First-principles data

Compound & Space group & Case & lab value & Method & Remark & Result \\
\hline
MnCl2 & - & sheet & - & rVV10 & not the ground state & magnetic moment per atom 1.67 μ_B/atom \\
MgCu2SnTe4 & I-4 & -0.5% uniaxial strain along [001] & - & PBEsol & - & mean atomic volume 29.2 Å³ per atom \\
orthorhombic Pb$_{5}$Ga$_{3}$ & Pmmm & - & - & PBEsol & doubtful & unit-cell parameter b 4.289 Å \\
orthorhombic Li$_{2}$HSCl & Imma & - & - & PBEsol & - & ρ$_{calc}$ 1.476 g/cm^3; mean nearest-neighbour distance 1.963 Å; a 6.223 Å; unit-cell parameter b 10.75 Å; lattice constant c 5.542 Å; mean first-shell distance ⟨R⟩ for the S site 1.350 Å \\
orthorhombic BaSrZr$_{2}$O$_{6}$ & Imm2 & - & - & PBEsol & doubtful & hole effective mass (harmonic mean over directions) 2.433 m₀ \\
monoclinic IrPt$_{3}$Si$_{4}$ & Pm & - & - & r2SCAN & - & density of states N(E) averaged over approximately E$_{F}$ ± 0.2 eV 0.211 states/eV per atom \\
tetragonal Bi$_{2}$O$_{2}$BrI & P4mm & - & - & GW (G₀W₀@PBEsol) & - & calculated direct band gap 2.962 eV \\
AlNaCs2Cl6 & Fm-3m & - & - & PET-MAD-S 1.6 (machine-learned potential) & - & mean atomic volume 27.2 Å³ per atom \\
monoclinic In$_{6}$Se$_{7}$ & P2$_{1}$/m & - & In6Se7 (P21): volume = 25.55 Å³/atom (diffraction) & SevenNet-0 (machine-learned potential) & - & mean atomic volume 27.1 Å³ per atom \\
monoclinic Sc$_{2}$InN$_{3}$ & C2/m & - & - & r2SCAN+rVV10 & doubtful: it includes the strain energy of another functional's geometry & formation energy -1.51 eV per atom \\
cubic Ir$_{3}$Ga & Pm-3m & - & - & AM05 & - & incompressibility 310 GPa \\
NbWS4 & P-6m2 & +2% uniaxial strain along [11-20] & - & PBE+D3(BJ) & - & mean atomic volume 18.2 Å³ per atom \\